AcRhH$_6$ (R$\bar{3}$m, No. 166), -1% isotropic strain within the (0001) plane by r2SCAN+D3(BJ)-ATM+SOC => mean atomic volume 10 A^3/atom
PtPdCuSn (I$\bar{4}$m2, No. 119) by rev-vdW-DF2 => mean atomic volume 16 A^3/atom
TeSe$_2$ (R$\bar{3}$m, No. 166), +3% isotropic strain within the (0001) plane by r2SCAN+D3(BJ) => mean atomic volume 29 A^3/atom
Rb2MnCl5Br (I4mm) by DFT (PBEsol) => mean atomic volume 27 A^3/atom
InAl$_3$P$_2$As$_2$ (P$\bar{4}$m2, No. 115), under uniaxial strain of +2% in the [110] direction by DFT (PBEsol) => mean atomic volume 23 A^3/atom
RbKAu$_2$SeS (Amm2, No. 38), +1% isotropic strain within the (001) plane by r2SCAN+SOC => mean atomic volume 31 A^3/atom
Ru2Al2Ge (P-3m1) by MACE-MPA-0 (machine-learned potential) => mean atomic volume 16 A^3/atom
BeHg$_3$S$_2$Se$_2$ (Fmm2, No. 42) by DFT (PBEsol) => mean atomic volume 23 A^3/atom
KHg$_2$BSe$_2$S$_2$ (Pmn2$_1$, No. 31) by SevenNet-l3i5 (machine-learned potential) => mean atomic volume 25 A^3/atom
NaAgS (P$\bar{6}$m2, No. 187) by DFT (r2SCAN) => mean atomic volume 21 A^3/atom
VCu (Pm-3m) by PET-OMat-S (machine-learned potential) => mean atomic volume 13 A^3/atom
TlInS (Cmcm) by hybrid DFT (HSE06) => mean atomic volume 29 A^3/atom
Cd$_3$MgSe$_4$ (R3m, No. 160) by hybrid DFT (HSE06) => mean atomic volume 28 A^3/atom
AuMg$_5$ (P$\bar{6}$2m, No. 189) by DFT-LDA => mean atomic volume 19 A^3/atom
zircon-type BiVO$_4$, under uniaxial strain of +1.6% in the [100] direction by PBE0 => mean atomic volume 14 A^3/atom; vs experiment: unstrained BiVO4 (I41/amd): volume = 14.63 Å³/atom (diffraction)
3R-NbSe$_2$, under uniaxial strain of -1% in the [11$\bar{2}$0] direction by optB88-vdW => mean atomic volume 23 A^3/atom; vs experiment: unstrained NbSe2 (R3m): volume = 21.62 Å³/atom (diffraction)
η-Ti3N2 (R-3m), at 15 GPa by MACE-MPA-0 (machine-learned potential) => mean atomic volume 11 A^3/atom
LiAlCl$_4$ (I$\bar{4}$, No. 82) by SG4 => mean atomic volume 31 A^3/atom; vs experiment: LiAlCl4 (P21/c): volume = 24.63 Å³/atom (diffraction)
CaAuAl (P$\bar{6}$2m, No. 189) by PET-MAD-S 1.6 (machine-learned potential) => mean atomic volume 21 A^3/atom
IrAsTe (P2$_1$3, No. 198) by PET-MAD-S 1.6 (machine-learned potential) => mean atomic volume 20 A^3/atom
CdSn2As2 (R-3m) by DFT (r2SCAN) => mean atomic volume 25 A^3/atom
TaW$_2$Mo (Immm, No. 71), under an applied pressure of 8 GPa by HISS => mean atomic volume 16 A^3/atom
Ta$_2$CO (P4/mmm, No. 123) by DFT (r2SCAN) => mean atomic volume 11 A^3/atom
GaB$_2$ (P6/mmm, No. 191) by DFT-LDA => mean atomic volume 9 A^3/atom
InAl$_2$As$_3$ (Imm2, No. 44), under an applied pressure of 1 GPa by DFT (r2SCAN) => mean atomic volume 24 A^3/atom
Ta$_4$AlGe (I422, No. 97) by DFT (PBEsol) => mean atomic volume 17 A^3/atom
TaMn$_4$Os (F$\bar{4}$3m, No. 216) by DFT (r2SCAN) => mean atomic volume 12 A^3/atom
Cd$_2$Sn$_2$As$_3$Sb (C2, No. 5) by optB88-vdW => mean atomic volume 31 A^3/atom
In$_4$GaP$_2$As$_3$ (R3m, No. 160) by DFT (r2SCAN) => mean atomic volume 26 A^3/atom
YScIn2N4 (R-3m), +1.6% uniaxial strain along [0001] by DFT (PBEsol) => mean atomic volume 13 A^3/atom
MgZn$_3$Se$_4$ (Pmm2, No. 25) by PET-OMat-S (machine-learned potential) => mean atomic volume 24 A^3/atom
MgSc$_2$Zr (P4/mmm, No. 123) by PET-MAD-S 1.6 (machine-learned potential) => mean atomic volume 24 A^3/atom